Simulation summary

EAM (force field) gives Zr6PtAg (space group Pm-3) a volume of 21.8 Å³/atom. r2SCAN+rVV10 predicts that GaPOS3 (space group P1, #1) has a volume of 20.4 Å³/atom. optB88-vdW gives Ga3Al2As2Sb3 (space group R3m) a volume of 27.8 Å³/atom. hybrid DFT (HSE06) predicts that ScZr5 (space group P-62m, #189) has a volume of 23.6 Å³/atom. rigid-ion Morse (force field) predicts that BaSr2NiO4 (space group C2/c, #15) (under 7.5 GPa pressure) has a volume of 15.6 Å³/atom. TM predicts that MgAg2SiSe4 (space group I-42m, #121) (+1.5% uniaxial deformation along [001]) has a volume of 24.8 Å³/atom. PET-OMat-S (machine-learned potential) predicts that ordered Ba0.5Ca0.5Mg3La2 (space group I4/mmm, #139) has a volume of 32.8 Å³/atom. BEEF-vdW gives CaCo2SiP (space group I4mm, #107) a volume of 14.5 Å³/atom. DFT (r2SCAN) predicts that Fr2MnI2Cl4 (space group I4/mmm, #139) has a volume of 34.5 Å³/atom. PET-MAD-S 1.6 (machine-learned potential) predicts that BaMg2Sb2 (space group I4/mmm) has a volume of 30.8 Å³/atom. When BaMg2Sb2 (P-3m1) is measured, the volume is 31.92 Å³/atom (diffraction). HISS+SOC predicts that RbCa2O6At (space group R-3) has a volume of 16.5 Å³/atom. DFT (LDA) predicts that ordered CsCd0.5Zn0.5P (space group P-6m2, #187) has a volume of 28.4 Å³/atom. DFT (r2SCAN) gives Na (space group Im-3m, #229) ((111)-plane biaxial strain: -0.75%) (remark: doubtful: the k-mesh, or the interpolation on it, may be too coarse) a volume of 37.4 Å³/atom. When unstrained Na (Im-3m) is measured, the volume is 37.71 Å³/atom (5 K, diffraction). HSEsol predicts that ZnCo2In (space group P4/mmm, #123) has a volume of 12.7 Å³/atom. PBEsol+D3(BJ) gives CsRbInBr5 (space group Pmmm, #47) a volume of 36.3 Å³/atom. r2SCAN+rVV10 predicts that CsKCd2SPo2 (space group Cm, #8) ((001)-plane biaxial strain: +1.2%) has a volume of 36.6 Å³/atom. r2SCAN+D3(BJ)-ATM gives InSb (space group I41/amd) a volume of 26.7 Å³/atom. As measured, InSb (F-43m) has a volume of 33.85 Å³/atom (diffraction). DFT-PBEsol predicts that LiAg2Ge (space group Fm-3m, #225) has a volume of 15.6 Å³/atom. As measured, it has a volume of 15.82 Å³/atom (diffraction). EAM (force field) predicts that Ta4W3 (space group I4/mmm) has a volume of 16.9 Å³/atom. DFT-PBEsol predicts that Ga2BN2P (space group Imm2) has a volume of 11.5 Å³/atom. SG4 predicts that Rb3AuI2 (space group Immm) has a volume of 47.7 Å³/atom. DFT (r2SCAN) gives TaBiV2O10 (space group Amm2) a volume of 15.8 Å³/atom. DFT (r2SCAN) predicts that Na2AgF3 (space group Immm, #71) has a volume of 13.2 Å³/atom. hybrid DFT (HSE06) gives cubic BN a volume of 5.8 Å³/atom. Experiment gives it a volume of 5.91 Å³/atom (diffraction). MACE-MPA-0 (machine-learned potential) predicts that AlWO4 (space group Cmmm, #65) (remark: doubtful: it relaxed to a cell whose proportions differ from the given one's by over 8%) has a volume of 10.6 Å³/atom. Experimentally, AlWO4 (C2/m) has a volume of 9.78 Å³/atom (diffraction). DFT-PBEsol predicts that pyrochlore In2Si2O7 has a volume of 9.6 Å³/atom. In the lab, In2Si2O7 (C2/m) shows a volume of 11.89 Å³/atom (300 K, diffraction). MACE-MPA-0 (machine-learned potential) gives LaCo2Ge2 (space group I4/mmm, #139) a volume of 17.2 Å³/atom. DFT-PBEsol predicts that MgB2SiO6 (space group R-3, #148) has a volume of 8.2 Å³/atom. PET-OMAD-S (machine-learned potential) predicts that CuBC4N4 (space group P-43m, #215) ((111)-plane biaxial strain: -1.2%) has a volume of 15.4 Å³/atom. DFT (r2SCAN) gives ordered Lu2Se2.5S0.5 (space group P-1, #2) a volume of 26.2 Å³/atom. LAK predicts that ordered In0.25Ga0.25Al0.5Sb (space group P-4m2, #115) has a volume of 32.3 Å³/atom. DFT (LDA) gives BeZnTe2 (space group R3m, #160) a volume of 24.0 Å³/atom.